CrNi₆Sn (No. 123) (+1% axial strain in the [001] direction) was studied in PBEsol+DMFT, where its computed band gap equals 0.00 eV.
2H-aluminium phosphide ((0001) biaxial strain, ε = -0.75%) was studied in GW (G0W0 from PBEsol), where its computed band gap equals 2.73 eV. In experiments on unstrained AlP (cubic, F-43m), the band gap is 2.4 eV (298 K).
Ru₄Fe₂NiAl₇ (No. 12) was studied in HISS, where its computed band gap equals 0.00 eV.
Ta3Mn2Ag (P4/mmm) was studied in HSE06, where its computed band gap equals 0.00 eV.
ruthenium(IV) oxide (No. 136) (applied [100]–[001] shear of +2.25%) was studied in PBEsol+SOC, where its computed band gap equals 0.00 eV. Measurements on unstrained RuO2 (P42/mnm) find a band gap of 0 eV (a metal, no gap).
MgCdCoAs2O8 (P1) (-0.8% biaxial strain in the (001) plane) was studied in r2SCANh, where its computed band gap equals 2.53 eV.
Ru₄Ni₅ (No. 139) was studied in WC, where its computed band gap equals 0.00 eV.
NaTaI₆ (No. 12) was studied in HSE06+D3, where its computed band gap equals 1.78 eV.
CuGaSTe (Cc) was studied in PBEsol, where its computed band gap equals 0.55 eV.
Pb₅ZnS₃Te₃ (No. 156) (in the unit cell of Pb₅CdS₃Te₃) was studied in evGW0@r2SCAN, where its computed band gap equals 1.07 eV.
Within TM, Hf₂TaRu (No. 123) is found to have a computed band gap of 0.00 eV.
ordered CsZnSb₀.₅P₀.₅ (No. 187) (ordered, space group P6̄m2, 0% unlike pairs) was studied in AM05, where its computed band gap equals 0.00 eV.
Within DD-PBE0, C₂₆H₁₈Se₂ (No. 2) (under an applied pressure of 1 GPa) is found to have a computed band gap of 3.36 eV.
Within HSE06, Sr2Mn2OSe2F2 (I4/mmm) (no spin) is found to have a computed band gap of 0.00 eV.
Within DD-r2SCANH, indium monosulfide (No. 194) (under an applied pressure of 8 GPa) is found to have a computed band gap of 2.05 eV. In experiments on InS (β, orthorhombic, Pnnm) at ambient pressure, the band gap is 2.07 eV (indirect).
Within HSE06, Y₄N₂STeSe (No. 2) (ordered, space group P1̄, 80% unlike pairs) is found to have a computed band gap of 2.18 eV.
ordered Ta₀.₂Nb₀.₈Ru (No. 10) (under an applied pressure of 7.5 GPa) was studied in revTPSS, where its computed band gap equals 0.00 eV.
Within DSH, LaClAt₂ (No. 160) is found to have a computed band gap of 3.40 eV.
Within HISS+SOC, ordered Mg₀.₃₇₅Zn₀.₆₂₅S₀.₇₅Te₀.₂₅ (No. 156) is found to have a computed band gap of 1.45 eV.
Within AM05, CaAgTeF (No. 129) (+0.5% axial strain in the [001] direction) is found to have a computed band gap of 1.24 eV.
Ta₆VCrMn₈ (No. 139) was studied in HSE12, where its computed band gap equals 0.00 eV.
V₃MoAl₂C₂ (No. 156) was studied in PBEsol+DMFT, where its computed band gap equals 0.00 eV.
Within DD-RSH-CAM, In2Ga3P5 (Imm2) (-0.8% biaxial strain in the (100) plane) is found to have a computed band gap of 2.07 eV. In experiments on Ga0.6In0.4P (alloy, F-43m), the optical gap is 1.85 eV (continuous film 3-3.5 nm thick on GaP(111), ion-implanted and annealed, light absorption edge extrapolation).
Within HSE06, magnesium metastannate (No. 99) is found to have a computed band gap of 2.88 eV. Experimentally, MgSnO3 (phase not stated) has an optical gap of 3.38 eV (film, direct allowed, spray-deposited from 1:1 Mg:Sn solution, annealed at 500 C, Tauc plot).